Simulation summary

At the r2SCAN level, VSb2 (space group I4/mcm, No. 140) (ISPIN = 1) shows a cell volume per atom of 20.1 Å³/atom. When VSb2 (I4/mcm) is measured, the volume is 20.18 Å³/atom (293 K, diffraction). At the r2SCAN level, SrMg2N2 (space group C2/m, No. 12) shows a cell volume per atom of 14.4 Å³/atom. At the r2SCAN level, Tc3CO (space group P-3m1) shows a cell volume per atom of 11.7 Å³/atom. According to HSE06, MgRh2Ge2 (space group P-3m1, No. 164) has a cell volume per atom of 15.9 Å³/atom. According to r2SCAN, NaCuTe (space group P63/mmc, No. 194) has a cell volume per atom of 23.9 Å³/atom. Experiment gives NaCuTe (P4/nmm) a volume of 22.73 Å³/atom (diffraction). According to HSE06, Y2TeO6 (space group P321, No. 150) has a cell volume per atom of 13.6 Å³/atom. Measurements on Y2TeO6 (P212121) find a volume of 13.08 Å³/atom (293 K, diffraction). According to r2SCAN, InO (space group I4/mmm, No. 139) has a cell volume per atom of 18.2 Å³/atom. At the r2SCAN level, Ba4Zn4Ge19 (space group I-42m, No. 121) shows a cell volume per atom of 22.9 Å³/atom. At the r2SCAN level, Zr8Ge8Sb2AsTe5 (space group Pmm2, No. 25) shows a cell volume per atom of 22.2 Å³/atom. At the r2SCAN+rVV10 level, OsInGa2 (space group P42nm, No. 102) shows a cell volume per atom of 19.4 Å³/atom. According to HSE06, CaNdAlO4 (space group Pnma, No. 62) has a cell volume per atom of 14.6 Å³/atom. At the r2SCAN level, C15b LaMgNi4 shows a cell volume per atom of 14.8 Å³/atom. At the r2SCAN level, CsCu4P2 (space group R-3m, No. 166) shows a cell volume per atom of 18.0 Å³/atom. According to r2SCAN, IrOsSbTeSeS (space group Pc) has a cell volume per atom of 19.4 Å³/atom. At the r2SCAN+rVV10 level, Y4ZrN4F2 (space group P-3m1) shows a cell volume per atom of 13.7 Å³/atom. At the r2SCAN level, BaLa9Al2N8 (space group P4mm, No. 99) shows a cell volume per atom of 21.3 Å³/atom.